- ordered Cu₂Cd₀.₅Zn₀.₅SnS₄ (P4̄2m, tetragonal): HSE06 calculated direct band gap 1.142 eV
- MoSSe, sheet, +0.5% biaxial strain in its plane: r2SCAN calculated direct band gap 1.601 eV
- ordered In₀.₅Ga₀.₅N (P3m1, trigonal), +3.6% shear deformation between [0001] and [11̄00]: LDA calculated direct band gap 0.464 eV; vs experimental value: In0.5Ga0.5N (alloy, wurtzite, P63mc): band gap 1.75 eV (film, 295 K, optical absorption)
- ordered Ge₀.₅₆₂₅Si₀.₄₃₇₅ (Pm, monoclinic): rSCAN calculated direct band gap 0.541 eV
- HfSSe (P3m1, trigonal), uniaxial strain ∥ [0001]: +4.5%, transverse dimensions constant: PBE0@PBE calculated direct band gap 3.203 eV
- LaScTa2O8 (P2), on the lattice of YScTa2O8: r2SCAN calculated direct band gap 4.594 eV
- BiGaO₃ (R3̄, rhombohedral), cell parameters taken from BiInO₃: PBEsol calculated direct band gap 1.474 eV
- ZrSn₃S₈ (R3̄m, rhombohedral): HSE03 calculated direct band gap 1.399 eV
- FeSi-type RuSi, under uniaxial strain of -3% in the [111] direction: PBE calculated direct band gap 0.281 eV; vs experimental value: unstrained RuSi (P213): band gap 0.26 eV (electrical transport)
- CSi2N4 (P21/m), -1% uniaxial strain along [010]: HSE06@PBE calculated direct band gap 4.069 eV
- AlNbO₄ (P4̄m2, tetragonal): PBEsol calculated direct band gap 2.252 eV
- InGaAl2N4 (P3m1): PBE0@PBE calculated direct band gap 2.728 eV